Computed values

DFT-r2SCAN gives intermetallic AgSn in P3m1, #156 a lattice constant a of 3.214 Å, a c of 9.910 Å, a D_calc of 8.487 g cm⁻³, an average distance from each atom to its closest neighbor of 2.942 Å and a minimum pair distance r_min around Sn sites of 3.017 Å.
PBE+D3(BJ) gives PbGeF₈ in C2/m, #12 (remark: doubtful) a lattice constant a of 9.121 Å.
r2SCAN+D3(BJ) predicts that In8TeS3Se4 in P3m1 has a lattice constant a of 4.005 Å, a c of 33.58 Å, a D_calc of 5.191 g cm⁻³, an average distance from each atom to its closest neighbor of 2.625 Å, a minimum distance from Se to its nearest neighbors of 2.639 Å and a first-shell Se bond distance (max.) of 2.642 Å.
DFT-PBEsol predicts that TiSi₃O₈ in Cmmm, #65 (under biaxial strain of -2.4% in the (100) plane) has a lattice constant a of 6.092 Å, a lattice parameter b of 5.975 Å, a c of 5.387 Å, a D_calc of 4.406 g cm⁻³, an average distance from each atom to its closest neighbor of 1.771 Å and a minimum distance from Ti to its nearest neighbors of 1.891 Å.
DFT-PBEsol gives TaMnFe4 in P63mc a lattice constant a of 4.658 Å, a c of 7.567 Å, a D_calc of 10.73 g cm⁻³ and an average distance from each atom to its closest neighbor of 2.424 Å.
DFT-PBE gives chromium nickel boride (Cr₃Ni₃B₂) in P2₁, #4 a lattice constant a of 4.438 Å, a lattice parameter b of 5.476 Å, a c of 6.520 Å and an interaxial angle β in the conventional cell of 90.90 °.
In the lab, HfSi (Pnma) shows a = 6.889, b = 3.772, c = 5.223 Å (diffraction, on the paper's own axes) and a density of 10.27 g/cm³ (FeB type). DFT-PBE predicts that FeB-type HfSi in Pnma has a lattice constant a of 6.898 Å, a lattice parameter b of 3.792 Å, a c of 5.245 Å, a D_calc of 10.00 g cm⁻³, an average distance from each atom to its closest neighbor of 2.590 Å and a minimum distance from Hf to its nearest neighbors of 2.709 Å.
DFT-PBE gives intermetallic Co₃Al in P3̄m1, #164 ([112̄0] axis strained uniaxially by -3%) a lattice constant a of 2.596 Å, a c of 7.973 Å, a D_calc of 7.430 g cm⁻³, an average distance from each atom to its closest neighbor of 2.468 Å, a minimum distance from Al to its nearest neighbors of 2.507 Å and a first-shell Al bond distance (max.) of 2.596 Å.
DFT-PBEsol gives ordered CdS₀.₅Se₀.₅ in P3m1, #156 ([112̄0] axis strained uniaxially by +1%) a lattice constant a of 4.200 Å, a c of 13.69 Å, a D_calc of 5.294 g cm⁻³, an average distance from each atom to its closest neighbor of 2.558 Å, a minimum distance from S to its nearest neighbors of 2.522 Å and a first-shell S bond distance (max.) of 2.549 Å.
In experiments on NaMgBi (P4/nmm), a = 4.712 Å (single crystal, 298 K, single-crystal X-ray diffraction). DFT-r2SCAN gives intermetallic NaMgBi in P4/nmm, #129 a lattice constant a of 4.716 Å, a c of 7.796 Å, a D_calc of 4.909 g cm⁻³ and an average distance from each atom to its closest neighbor of 3.058 Å.
DFT-PBEsol gives cobalt platinum silicide (CoPtSi₂) in P2₁, #4 (under biaxial strain of +1.5% in the (010) plane) a lattice constant a of 4.627 Å, a lattice parameter b of 4.559 Å, a c of 4.795 Å, a D_calc of 10.19 g cm⁻³, an average distance from each atom to its closest neighbor of 2.365 Å and a minimum distance from Si to its nearest neighbors of 2.326 Å.
PBE+U predicts that cesium silver cobalt fluoride (CsAgCoF₄) in P2₁/c, #14 has a lattice constant a of 6.198 Å, a lattice parameter b of 9.425 Å, a c of 12.31 Å and an interaxial angle β in the conventional cell of 119.8 °.
DFT-PBEsol predicts that intermetallic Mn₃AuZn₂ in Cmmm, #65 ([001] axis strained uniaxially by +1.6%) has a lattice constant a of 3.811 Å, a lattice parameter b of 11.50 Å, a c of 3.789 Å, a D_calc of 9.852 g cm⁻³, an average distance from each atom to its closest neighbor of 2.659 Å and a minimum distance from Au to its nearest neighbors of 2.687 Å.
DFT-PBE predicts that cobalt nickel silicide (CoNi₄Si₁₀) in R3̄m, #166 ([0001] axis strained uniaxially by +1.5%) has a lattice constant a of 3.818 Å, a c of 47.61 Å, a D_calc of 4.762 g cm⁻³, an average distance from each atom to its closest neighbor of 2.334 Å, a minimum distance from Ni to its nearest neighbors of 2.338 Å and a first-shell Ni bond distance (max.) of 2.416 Å.
PBE+D3(BJ) gives ordered Zr₀.₅Ti₀.₅S₂ in P3̄m1, #164 a lattice constant a of 3.509 Å, a c of 11.22 Å, a D_calc of 3.709 g cm⁻³, an average distance from each atom to its closest neighbor of 2.488 Å, a minimum distance from S to its nearest neighbors of 2.443 Å and a first-shell S bond distance (max.) of 2.532 Å.
Experimentally, WAl4 (Cm) has a density of 6.04 g/cm³ (X-ray). DFT-PBE gives WAl4 in I4/m a lattice constant a of 6.568 Å, a c of 3.586 Å, a D_calc of 6.265 g cm⁻³, an average distance from each atom to its closest neighbor of 2.667 Å, a minimum distance from Al to its nearest neighbors of 2.648 Å and a first-shell Al bond distance (max.) of 3.025 Å.
DFT-r2SCAN gives intermetallic Ti₂NbCo₈Cu in Pmm2, #25 (under biaxial strain of -2% in the (001) plane) a lattice constant a of 4.534 Å, a lattice parameter b of 4.539 Å, a c of 6.702 Å, a D_calc of 8.711 g cm⁻³, an average distance from each atom to its closest neighbor of 2.382 Å and a minimum distance from Co to its nearest neighbors of 2.233 Å.
DFT-PBE predicts that strontium manganese arsenide (SrMn₅As₃) in Cmcm, #63 has a lattice constant a of 3.768 Å, a lattice parameter b of 12.61 Å and a c of 12.18 Å.
DFT (LDA) predicts that Ga5P2As3 in I-4m2 (-2.4% biaxial strain in the (001) plane) has a lattice constant a of 3.815 Å, a c of 28.17 Å, a D_calc of 5.146 g cm⁻³, an average distance from each atom to its closest neighbor of 2.359 Å, a minimum distance from P to its nearest neighbors of 2.336 Å and a first-shell P bond distance (max.) of 2.336 Å.
DFT-PBE predicts that Cs2AuMnCl6 in P-3m1 has a lattice constant a of 7.406 Å, a c of 6.374 Å, a D_calc of 4.005 g cm⁻³, an average distance from each atom to its closest neighbor of 2.757 Å, a minimum distance from Au to its nearest neighbors of 2.679 Å and a first-shell Au bond distance (max.) of 2.679 Å.
Experimentally, Rb2K4Co2O5 (P42/mnm) has a = 6.742, c = 11.722 Å. PBE+U predicts that Rb2K4Co2O5 in P42/mnm has a lattice constant a of 6.777 Å and a c of 11.88 Å.
PBE+D3(BJ) predicts that PbMnI4 in R-3m (-0.5% biaxial strain in the (0001) plane) has a lattice constant a of 4.240 Å, a c of 41.98 Å, a D_calc of 5.868 g cm⁻³, an average distance from each atom to its closest neighbor of 3.061 Å, a minimum distance from Pb to its nearest neighbors of 3.202 Å and a first-shell Pb bond distance (max.) of 3.202 Å.
DFT-PBE gives niobium chromium germanide (Nb₄CrGe₃) in I4/mcm, #140 a lattice constant a of 10.15 Å and a c of 5.034 Å.
DFT-PBEsol predicts that scandium indium aluminum nitride (Sc₃InAl₂N₆) in P3m1, #156 (at 6 GPa) has a lattice constant a of 3.065 Å, a c of 15.02 Å, a D_calc of 5.270 g cm⁻³, an average distance from each atom to its closest neighbor of 2.148 Å, a minimum distance from Sc to its nearest neighbors of 2.170 Å and a first-shell Sc bond distance (max.) of 2.195 Å.
Experiment gives Tl3AsS3 (ellisite, R3m) at ambient pressure a = 9.57, c = 6.99 Å (synthetic) and a density of 7.1 g/cm³ (synthetic). DFT-r2SCAN predicts that ellisite (Tl₃AsS₃) in R3m, #160 (at 6 GPa) has a lattice constant a of 9.178 Å, a c of 6.725 Å, a D_calc of 7.964 g cm⁻³, an average distance from each atom to its closest neighbor of 2.552 Å, a minimum distance from S to its nearest neighbors of 2.236 Å and a first-shell S bond distance (max.) of 2.236 Å.
DFT-PBEsol gives HfSi₃O₈ in Fmm2, #42 (at 3 GPa) a lattice constant a of 5.433 Å, a lattice parameter b of 12.84 Å, a c of 13.68 Å, a D_calc of 2.720 g cm⁻³, an average distance from each atom to its closest neighbor of 1.630 Å and a minimum distance from Si to its nearest neighbors of 1.601 Å.
DFT-PBEsol gives gallium aluminum nitride (Ga₂AlN₃) in Immm, #71 ([100] axis strained uniaxially by -1%) a lattice constant a of 2.918 Å, a lattice parameter b of 4.187 Å, a c of 8.836 Å, a D_calc of 6.413 g cm⁻³, an average distance from each atom to its closest neighbor of 2.056 Å and a minimum distance from N to its nearest neighbors of 2.038 Å.
PBE+D3(BJ) gives ordered InSe₀.₅S₀.₅ in P6̄m2, #187 (at 1.5 GPa) a lattice constant a of 3.925 Å, a c of 15.93 Å, a D_calc of 5.323 g cm⁻³, an average distance from each atom to its closest neighbor of 2.584 Å, a minimum distance from Se to its nearest neighbors of 2.628 Å and a first-shell Se bond distance (max.) of 2.628 Å.
DFT-PBEsol gives Fe2SbTe in P-6m2 (+1.6% uniaxial strain along [0001]) a lattice constant a of 3.948 Å, a c of 5.015 Å, a D_calc of 8.857 g cm⁻³, an average distance from each atom to its closest neighbor of 2.551 Å, a minimum distance from Sb to its nearest neighbors of 2.603 Å and a first-shell Sb bond distance (max.) of 2.603 Å.
When Cs2PtC2 (P-3m1) is measured, a = 5.63, c = 5.229 Å (diffraction). DFT-PBEsol gives cesium platinum carbide (Cs₂PtC₂) in P3̄m1, #164 a lattice constant a of 5.598 Å, a c of 5.198 Å, a D_calc of 5.708 g cm⁻³ and an average distance from each atom to its closest neighbor of 2.214 Å.
PBE+D3(BJ) gives ordered SnS₁.₇₅Se₀.₂₅ in Pm, #6 ([100] axis strained uniaxially by -3%) a lattice constant a of 6.193 Å, a lattice parameter b of 3.719 Å, a c of 11.79 Å, a D_calc of 4.758 g cm⁻³, an average distance from each atom to its closest neighbor of 2.559 Å and a minimum distance from Sn to its nearest neighbors of 2.545 Å.
r2SCAN+rVV10 gives SnPd₄Te₅Se₅ in P3m1, #156 ([11̄00] axis strained uniaxially by -0.75%) a lattice constant a of 3.925 Å, a c of 25.96 Å, a D_calc of 7.523 g cm⁻³, an average distance from each atom to its closest neighbor of 2.669 Å, a minimum distance from Se to its nearest neighbors of 2.559 Å and a first-shell Se bond distance (max.) of 2.591 Å.